Computed values

scandium zinc aluminum oxide ScZnAlO4 in No. 160
functional: PBEsol
theoretical direct band gap: 2.455 eV

Pb2SSe in No. 123, (110) facet, 6.0 Å film
functional: PBEsol
theoretical direct band gap: 1.342 eV
experiment: bulk PbS0.5Se0.5 (alloy, Fm-3m): band gap = 0.33 eV (300 K)